{"formula": "cesium silver neptunium selenide Cs2Ag2NpSe4", "sg": "C2/m, No. 12", "xc": "r2SCAN+rVV10", "distance to the next valence band of its spin [eV]": 0.32}
{"formula": "scandium titanium antimonide ScTiSb", "sg": "I4/mmm, No. 139", "xc": "DFT-r2SCAN", "states at Fermi level with spin-orbit coupling [per eV per atom]": 0.67}
{"formula": "iron nickel silicide Fe2NiSi", "sg": "I4/mmm, No. 139", "xc": "DFT-r2SCAN", "mean Bader basin volume (Fe) [Å³]": 10.4, "mean Bader basin volume (Ni) [Å³]": 11.3, "mean Bader basin volume (Si) [Å³]": 12.4}
{"formula": "strontium calcium rhodium silicide SrCaRh2Si2", "sg": "P4mm, No. 99", "xc": "DFT-r2SCAN", "wavelength (dip in reflectance) [nm]": 430, "reflectance (dip in reflectance) [%]": 31}
{"formula": "C17H17NO3", "sg": "P21/m", "xc": "DFT-HSE06", "calculated least direct gap [eV]": 2.90, "calculated band gap with spin-orbit coupling [eV]": 2.90}
{"formula": "AgBiI4O12", "sg": "Cc, No. 9", "xc": "r2SCAN+rVV10", "volume [Å³ per atom]": 15.4}
{"formula": "NH4CoPO4·H2O", "sg": "Pnma, No. 62", "xc": "r2SCAN+U+rVV10 shifted to the HSE06 gap", "refractive index at 589 nm (along a)": 1.62, "refractive index at 589 nm (along b)": 1.64, "refractive index at 589 nm (along c)": 1.65}
{"formula": "intermetallic Ba2Ag4InGa3", "sg": "P-4m2, No. 115", "xc": "DFT-r2SCAN", "permittivity at 633 nm (ε1)": -11, "permittivity at 633 nm (ε2)": 15}
{"formula": "Ba4AsS2Br", "sg": "P2/m, No. 10", "xc": "r2SCAN+rVV10", "mean Bader basin volume (Ba) [Å³]": 28.8, "mean Bader basin volume (As) [Å³]": 47.0, "mean Bader basin volume (S) [Å³]": 38.6, "mean Bader basin volume (Br) [Å³]": 39.9}
{"formula": "Eu2(C4O4)2(C2O4)·4H2O", "sg": "P21/c, No. 14", "xc": "r2SCAN+rVV10", "nearest neighbours (H–O) [Å]": 0.97, "nearest neighbours (C–O) [Å]": 1.24, "nearest neighbours (Eu–O) [Å]": 2.40}
{"formula": "rhombohedral chromium trichloride", "xc": "r2SCAN+U+rVV10", "energy above hull [meV/atom]": 0.0, "density [g/cm³]": 2.96, "lab value": "CrCl3 (hexagonal): density = 2.87 g/cm³ (298 K)"}
{"formula": "intermetallic Ba2NiAgZn6", "sg": "Fm-3m, No. 225", "xc": "DFT-r2SCAN", "states at the Fermi level per eV per atom of its element (Ba 5d)": 1.67, "states at the Fermi level per eV per atom of its element (Ni 3d)": 0.49, "states at the Fermi level per eV per atom of its element (Ag 4d)": 0.060, "states at the Fermi level per eV per atom of its element (Zn 3d)": 0.008}
{"formula": "Ag2Pd3O8", "sg": "C2/m", "xc": "DFT-r2SCAN", "plasma frequency [eV]": 0.94, "rms Fermi velocity [×10⁵ m/s]": 1.08, "resistivity times mean free path [×10⁻¹⁶ Ω m²]": 65.0, "lowest plasma frequency [eV]": 0.61, "highest plasma frequency [eV]": 1.29, "resistivity times mean free path along best axis [×10⁻¹⁶ Ω m²]": 38.4}
{"formula": "magnesium plumbide", "sg": "Pnma, No. 62", "xc": "DFT-r2SCAN", "volume [Å³ per atom]": 24.7, "lab value": "Mg2Pb (Fm-3m): volume = 26.62 Å³/atom (diffraction)"}
{"formula": "lithium strontium nitride LiSrN", "sg": "Pnma, No. 62", "xc": "DFT-r2SCAN", "energy above hull [meV/atom]": 0.0, "cohesive energy [eV/atom]": 3.33, "density [g/cm³]": 3.64}
{"formula": "titanium phosphide Ti3P", "sg": "I-4, No. 82", "xc": "DFT-r2SCAN", "interband ε2 (3 eV)": 13, "interband ε2 (5 eV)": 9.5}